Simulation summary

- MgNi₂O₃ (P-3m1, #164), (0001) biaxial strain, ε = -3%: GGA-PBEsol total magnetic moment per atom 0.7 μB per atom
- cubic V₄GaS₈: r²SCAN a-axis length 9.703 Å, volumetric mass density 3.854 g cm⁻³, average nearest-neighbor distance 2.291 Å [experiment: a = 9.661 Å (300 K, X-ray powder diffraction)]
- ordered InTe₀.₅S₀.₅ (Fmmm, #69), (001) biaxial strain, ε = -0.5%: MACE-MPA-0 (machine-learned potential) volume 31 A^3/atom
- cubic PrO₂, at p = 12 GPa: PBEsol+U total magnetic moment per atom 0.3 μB per atom
- ordered Sn₀.₅Ge₀.₂₅Si₀.₂₅O₂ (Cmmm, #65): GGA-PBE (remark: doubtful) static dielectric constant ε0 14
- SnGeO₃ (Cm, #8): MACE-MPA-0 (machine-learned potential) GH 27.33 GPa, isotropic Young's modulus in the Voigt–Reuss–Hill (VRH) scheme 67.74 GPa, Poisson's ratio (Hill) 0.239, polycrystalline longitudinal elastic wave velocity vl 3.841 km s⁻¹, polycrystalline shear wave velocity 2.249 km s⁻¹, Debye temperature from elastic constants 303.0 K
- orthorhombic dinickel silicide, +2% uniaxial deformation along [100]: GGA-PBEsol electronic DOS in a window of about ±0.4 eV centered on the Fermi energy 0.403 states/eV per atom, E(ε) − E(0) 2.121 meV/atom, uniaxial stress (+ tensile, − compressive) 2.653 GPa
- Na3As-type sodium antimonide, (0001) biaxial strain, ε = -0.75%: WC volume 29 A^3/atom [experiment: unstrained Na3Sb (P63/mmc): volume = 29.48 Å³/atom (diffraction)]